Simulation summary

Nb$_{2}$TiMo in P4/mmm, +1% [001] uniaxial strain | CHGNet 0.3.0 (machine-learned potential) | volume per atom: 17.3 Å^3/atom
C$_{22}$H$_{24}$S$_{2}$ in P$\bar{1}$, under 1 GPa | rVV10 | volume per atom: 8.5 Å^3/atom; vs measured: C22H24S2 (P-1) at ambient pressure: volume 9.79 Å³/atom (300 K, diffraction)
C2H3P in Cmc21, at 1.5 GPa | HSE06+D3 | volume per atom: 12.0 Å^3/atom
DyAgCu$_{4}$ in F$\bar{4}$3m, under biaxial strain of -2% in the (111) plane | PET-OMat-S (machine-learned potential) | volume per atom: 14.8 Å^3/atom